Calculations on PbGeTeO6 in P-6c2 with PBEsol yield a theoretical energy band gap of 2.09 eV.
With r2SCAN, we obtain for RbPbRhF6 in F-43m (remark: doubtful) a direction-averaged hole mass mh (harmonic mean) of 5.571 m_0.
With LDA, we obtain for Pt5S8Se2 in P-3m1 (uniaxially strained by +1% along [1-100]) a theoretical energy band gap of 0.40 eV.
Calculations on AuNiBa6 in P-31c with PET-OMat-S (machine-learned potential) yield a second-order elastic constant C44 of 6.97 GPa, an isotropic Poisson ratio (VRH) of 0.247, an aggregate compressional wave velocity VP of 2.148 km/s, a shear sound speed (polycrystalline) of 1.244 km/s and an elastic Debye temperature θD of 111.0 K.
Calculations on V5Te2 in I4/mmm (using the Ta5Te2 cell parameters) with OFR2 yield an electronic density of states near the Fermi level (within about 0.2 eV) of 1.107 states/eV per atom.
Calculations on ReTe2 in P-3m1 with LDA yield an electronic density of states near the Fermi level (within about 0.2 eV) of 0.853 states/eV per atom, an average band velocity magnitude at EF of 2.828 10⁵ m/s, a degree of spin polarisation around EF of 41.50 % and a maximum atom-resolved spin moment of 0.839 μB.
Calculations on Rh2BaS6 in P-31m with r2SCAN yield an electronic density of states near the Fermi level (within about 0.2 eV) of 0.467 states/eV per atom.
With r²SCAN+D3(BJ), we obtain for C6H2F4 in P21/c (at 8 GPa) a cell volume per atom of 8.4 Å³/atom. When C6H2F4 (P21/c) at ambient pressure is measured, the volume is 11.81 Å³/atom (173 K, diffraction).
With PET-MAD-S 1.6 (machine-learned potential), we obtain for Zn2BeTe2Se in Cm an E_f of -0.61 eV per atom.
Calculations on InBPAs in R3m with r2SCAN yield a theoretical energy band gap of 0.00 eV.
With r²SCAN+rVV10, we obtain for WMoAs2Br2 in P3m1 (+2% biaxial strain in the (0001) plane) a direction-averaged hole mass mh (harmonic mean) of 4.511 m_0, a strain energy Es of 9.363 meV atom⁻¹ and an average in-plane normal stress (+ tensile, − compressive) of 3.614 GPa.
Calculations on WCrSi4C6 in P3m1 with HSE06 yield a theoretical energy band gap of 0.00 eV.
Calculations on Pt2CoFe in P4/mmm (using the MoCoPt2 cell parameters) with LDA yield an electronic density of states near the Fermi level (within about 0.2 eV) of 0.820 states/eV per atom, an average band velocity magnitude at EF of 3.724 10⁵ m/s, a degree of spin polarisation around EF of -44.34 % and a maximum atom-resolved spin moment of 2.920 μB.
Calculations on PbHf3In4Te4 in Pm with r2SCAN yield a theoretical energy band gap of 0.00 eV.
With PBEsol, we obtain for MgLaCa in I4mm a softest optical mode frequency at q = 0 (negative if unstable) of 106.4 cm^-1.
Calculations on MoBaS4 in I41/a (under biaxial strain of +1.6% in the (001) plane) with PET-OMat-S (machine-learned potential) yield a cell volume per atom of 29.5 Å³/atom.